the Boltzmann equation for a metal (r2SCAN, scaled by Ziman's formula, with PBEsol's spin-orbit correction) gives AlB2-type thorium disilicide a phonon-limited resistivity at 77 K by Ziman's formula in r2SCAN, with any correction for spin-orbit coupling of 2.18 μΩ cm. r2SCAN+rVV10 gives Pt2Mo-type Ni2Mo a bulk modulus of 264 GPa. HSE06 predicts that Al2PbS4 (space group I422) has a calculated band gap of 3.02 eV. r2SCAN+U predicts that CuCo2O4 (space group I41/amd) has a density of 6.34 g/cm³ and an energy above competing phases of 21 meV/atom. r2SCAN gives AlFe4Si3 (space group P4/mmm) a least plasma energy over polarisations of 4.42 eV, a ratio of the second-greatest to the greatest of the three principal plasma energies of 1, a share of sunlight that a flat surface absorbs of 53 %, a transmittance of daylight through a film 10 nm thick of 24 %, a plasmonic quality −ε1/ε2 at 633 nm of 0.00 and a reflectance at 633 nm of 44 %. r2SCAN+rVV10 predicts that NbBiBa2O6 (space group C2/m) (remark: with spin-orbit coupling) has an energy above competing phases of 32 meV/atom. r2SCAN gives Ga5Zn3Ba4 (space group P-6m2) a formation energy of -0.43 eV/atom. r2SCAN gives La6BO6N3 (space group Cmcm) a volume of 15.7 Å³/atom. In the lab, La6BO6N3 (Cmcm) shows a volume of 15.84 Å³/atom (diffraction). r2SCAN, from the Fermi surface predicts that Ti4HfN4 (space group I4/m) has a mean plasma frequency of 4.06 eV. r2SCAN+rVV10 gives Ta7BiO19 (space group P-6c2) a bulk modulus of 202 GPa. r2SCAN predicts that Mo3Nb4Ti (space group P4/mmm) has a bulk modulus of 194 GPa. r2SCAN gives the (015) surface plane of Mn2WB4 (space group Immm) a work function of 4.54 eV. r2SCAN, contact part predicts that Fe4AlGe (space group C2/m) (element: Fe) has a contact hyperfine field at Fe of 24.1 T. r2SCAN gives SnTbTe (space group P4/nmm) a formation energy of -1.13 eV/atom. HSE06 predicts that Bi3AsTe6 (space group Pm) has a calculated least direct gap of 0.77 eV. the Boltzmann equation for a metal (on r2SCAN's electron-phonon coupling, with PBEsol's spin-orbit correction) gives Bi2AuNi (space group P-3m1) a mean free path of electrons at 300 K in r2SCAN, with any correction for spin-orbit coupling of 7.4 nm, a phonon-limited resistivity at 300 K in r2SCAN, with any correction for spin-orbit coupling of 20.64 μΩ cm, a resistivity at 300 K of a square wire 8 nm wide in r2SCAN, with any correction for spin-orbit coupling of 30.0 μΩ cm, a Drude lifetime of the electrons at 300 K of 9.6 fs, a ratio of the highest to the lowest resistivity by direction in r2SCAN, with any correction for spin-orbit coupling of 2.12 and a phonon-limited resistivity at 300 K along the best direction in r2SCAN, with any correction for spin-orbit coupling of 17.00 μΩ cm. Boltzmann equation in r2SCAN gives breathing pyrochlore Cr4InCuS8 (remark: without scattering by spins) a ratio of the best direction's lattice thermal conductivity to the worst's at 300 K by the Boltzmann equation in r2SCAN of 1.00, a lattice thermal conductivity in its worst direction at 300 K by the Boltzmann equation in r2SCAN of 12.54 W/(m K) and a mean lattice thermal conductivity in r2SCAN at 300 K of 12.5 W/(m K). phonons alone in r2SCAN, at 300 K predicts that PdBaSi2 (space group Pmmn) has a mean free path of electrons at 300 K in r2SCAN, with any correction for spin-orbit coupling of 7.9 nm and a phonon-limited resistivity at 300 K of 27.37 μΩ cm. r2SCAN+D4 gives Cd(H2PO2)2 (space group C2/c) a lowest optical vibration at Γ of 56 cm⁻¹, a highest vibration at Γ, with the longitudinal shift of 2452 cm⁻¹ and a static permittivity across the layers of 4.08. r2SCANh predicts that defect chalcopyrite ZnGa2Te4 (space group I-4) has a formation energy of -0.51 eV/atom. HSE06 gives urea (CH4ON2) (space group P-421m) a calculated least direct gap of 6.65 eV. As measured, it has an optical gap of 6.18 eV (optical data). an optimally tuned hybrid (PBE-based, with a spin-orbit correction) gives AlInTe3 (space group Cc) a calculated excess of the least direct gap over the band gap, by the optimally tuned hybrid of 0.21 eV. r2SCAN+rVV10 gives wurtzite-kesterite ZnAg2SiS4 a magnetic moment of 0.00 μB/atom. r2SCAN+rVV10 gives PbLa2Te4 (space group C2/m) a lattice thermal conductivity in its best direction at 300 K by the Boltzmann equation in r2SCAN of 1.22 W/(m K).